Simulation summary

- Al4Co2Ir in #123: DFT-r2SCAN V/N 13 A^3/atom
- LaYTiO5 in P21/c: r2SCAN+rVV10 V/N 12 A^3/atom
- Br2CsMn2Sb in #16: DFT-r2SCAN V/N 32 A^3/atom
- Co2Sb2Se5 in Pmn21: r2SCAN+rVV10 V/N 21 A^3/atom
- F2MnNaO in #63: r2SCAN+U V/N 12 A^3/atom
- AlLi3MnMo2NiO8 in #21: r2SCAN+U V/N 10 A^3/atom
- O6PbY2Zr in #146: DFT-r2SCAN V/N 15 A^3/atom
- Mn2Cu3Ga in P-3m1: DFT-r2SCAN V/N 13 A^3/atom
- FSb2W in #147: r2SCAN+rVV10 V/N 22 A^3/atom
- D019 GeMn3: DFT-r2SCAN V/N 14 A^3/atom
- Ca2CrO6Ti in #14: r2SCAN+U V/N 11 A^3/atom
- MgSi2Se5 in C2/m: r2SCAN+rVV10 V/N 24 A^3/atom
- B4C2O12Sb2 in #14: r2SCAN+rVV10 V/N 12 A^3/atom
- CrHfO7Ti in #5: r2SCAN+rVV10 V/N 15 A^3/atom
- FeGaInN4Y in #4: DFT-r2SCAN V/N 14 A^3/atom
- cobalt monoboride (CoB) in #63: DFT-r2SCAN V/N 8 A^3/atom [experiment: CoB (Pnma): volume = 7.86 Å³/atom (diffraction)]